Compound	Symmetry	System	Functional	ΔE_f [eV per atom]	expt.
Ba2AlSi3	Cm, no. 8	-	optB86b-vdW	-0.44	-
MoO2F2	Fmm2	-	r2SCAN+rVV10	-2.45	MoO2F2 (phase not stated): formation enthalpy -1200 kJ/mol (298 K)
BaH(BH4)	R3m, no. 160	-	DFT-r2SCAN	-0.48	-
CsTlO2	R-3m, no. 166	-	DFT-r2SCAN	-1.03	-
Dy3CuSnSe7	P6_3, no. 173	-	DFT-r2SCAN	-1.48	-
InS	I4/mcm	-	DFT-HSE06	-0.51	InS (Pnnm): formation enthalpy -138.1 kJ/mol, or -0.7157 eV/atom (298.15 K)
Li2CoRhO4	R-3m, no. 166	treated as non-magnetic	r2SCAN+rVV10	-1.57	-
PtGa	Pnma, no. 62	-	DFT-r2SCAN	-0.71	PtGa (P213): formation enthalpy -115 kJ/mol (give or take 0.024, by direct synthesis calorimetry)
ScBr3	R-3, no. 148	-	r2SCAN+D4	-1.97	formation enthalpy -711.8 kJ/mol (298 K)
Bi2HgSe2Cl4	P2_1/c, no. 14	-	DFT-r2SCAN	-0.85	-
Sr4IrPt3	P6_3/mmc, no. 194	-	r2SCAN+rVV10	-0.68	-
CsSnIBr2	P4/mbm, no. 127	-	r2SCAN+rVV10	-1.25	-